crystal; space group; method; bulk modulus B_0 [GPa]; measured
Li3MgNiO2F3; P4/nmm; DFT-r2SCAN; 116; -
In4Ga4GeSiTe8; P-4; r²SCAN+rVV10; 36; -
Ca2Y6SbSe7; Fm-3m; DFT-r2SCAN; 73; -
Cd3Ga2Si2As2P2S4; P2; DFT-r2SCAN; 49; -
Sr2Bi2ZnTi3O12; C2; DFT-r2SCAN; 107; -
calcium cadmium sulfide (CaCdS2); R-3m; r²SCAN+rVV10; 74; -
ordered W0.5Mo0.5Te2; Cm; DFT-r2SCAN; 26; -
lithium gallium arsenide (LiGaAs4); F222; r²SCAN+rVV10; 37; -
Cu2Be5SiO8; P2/m; r²SCAN+U; 212; -
SnSbSe3; P-3m1; DFT-r2SCAN; 24; -
CaSO4; P2_1/c; r²SCAN+rVV10; 52; CaSO4 (anhydrite, Cmcm): bulk modulus 56.1 GPa (adiabatic)
Ca7Si16O39; R-3; DFT-r2SCAN; 39; -
Sb8Se3; R-3m; r²SCAN+D4; 35; -
lead sulfide (PbS2); C2/c; r²SCAN+rVV10; 44; -
cobalt aluminum silicide (Co2Al2Si); P-3m1; DFT-r2SCAN; 175; -
open-framework Si (Si24); Cmcm; DFT-r2SCAN; 91; bulk modulus 91 GPa (powder, synchrotron X-ray diffraction in a diamond anvil cell)